MACE-MPA-0 (machine-learned potential) predicts that Cl_{O} (next to 1 Ir and 2 Ti) in TiIrO4 (Cmmm) (1/16 substitution) has a substitution energy of 1.6 eV.
PET-OMAD-S (machine-learned potential) gives PtCu2 (P2_1/m) a formation energy of -0.1 eV per atom.
DFT (PBE) gives a (11-20)-oriented MgZnSSe surface (P3m1) (6.0 Å thick) a calculated band gap of 2.7 eV.
DFT (PBEsol) predicts that a (001)-oriented B1 zirconium mononitride surface (20.5 Å thick) has a work function of 2.3 eV. Experiment gives ZrN (Fm-3m) a work function of 3.9 eV.
DFT (PBE) predicts that Ni_{Si}^0 in B20 nickel monosilicide (32 atoms per supercell) (remark: doubtful: the average over energy may be far from the value at the Fermi level itself, and can even change the other way) has a density of states within about 0.4 eV of the Fermi level of 0.364 states/eV per atom.
DFT (PBEsol) predicts that a (010)-oriented AlGa5P6 surface (Cm) (17.5 Å thick) has a calculated band gap of 1.0 eV.
DFT (PBE) predicts that TlInP2 (R3m) has a bulk modulus of 52 GPa.
rev-vdW-DF2 gives Mg substituting for Cd in CdCl2 (C2/m) (1 in 12) a lattice constant a of 6.646 Å, a lattice constant b of 3.837 Å, a lattice constant c of 6.215 Å, a mean distance from the doped site to its 6 nearest neighbours of 2.533 Å and a change in volume per atom of -0.833 %.
PET-OMat-S (machine-learned potential) predicts that a neutral Ta vacancy (site 3 of 4) in Ta5NbN6 (Cm) (24-atom cell, from the pure elements) has a formation energy of 3.4 eV.
DFT (PBE) predicts that the (11-20) surface of AgAlS2 (silver aluminium sulfide) (P3m1) (5.2 Å thick) (remark: doubtful: it includes the strain energy of another functional's geometry) has a surface energy of 0.5 J/m².
PET-OMat-S (machine-learned potential) gives V_{P}^0 in Ga4As3P (P-43m) (relative to the pure elements, supercell of 32 atoms) a formation energy of 3.1 eV.
HSE06@PBE predicts that a (110)-oriented fluorite cadmium(II) fluoride surface (3.9 Å thick) has an electron affinity of 4.3 eV. In experiments on CdF2 (fluorite, Fm-3m), the electron affinity is 4 eV (single crystal, photoemission yield).
HSE06@PBE predicts that the (010) surface of SiO2 (silicon dioxide) (Cc) (13.1 Å thick) has a calculated band gap of 3.7 eV. As measured, bulk SiO2 (phase not stated) has a band gap of 9.1 eV (298 K).
r2SCAN meta-GGA gives a (001)-oriented lacunar spinel V4GaS8 surface (F-43m) (9.6 Å thick) (remark: doubtful) a work function of 5.3 eV.
HSE06@PBE predicts that Cs2Pb2Br3Cl3 (Fmmm) has a calculated band gap of 2.3 eV. Measurements on CsPbBr1.5Cl1.5 (alloy, Pnma) find a band gap of 2.6 eV (diffuse reflectance).
DFT-LDA predicts that a (100)-oriented LaGeSn surface (I-4m2) (4.3 Å thick) has a density of states within about 0.2 eV of the Fermi level of 0.673 states/eV per atom.